First-principles data

Calculations on PdSc2Zn in Fm-3m with SCAN yield a volume of 18.0 Å³ per atom.
With HSE06+D3(BJ), we obtain for AuF2 in Cmce a volume of 16.1 Å³ per atom.
Experiment gives CuS (P63/mmc) a volume of 17.04 Å³/atom (diffraction). With r2SCAN meta-GGA, we obtain for CuS in F-43m a volume of 17.2 Å³ per atom.
Calculations on Ru4AlSn3 in Im-3m with PET-OMAD-S (machine-learned potential) yield a volume of 15.5 Å³ per atom.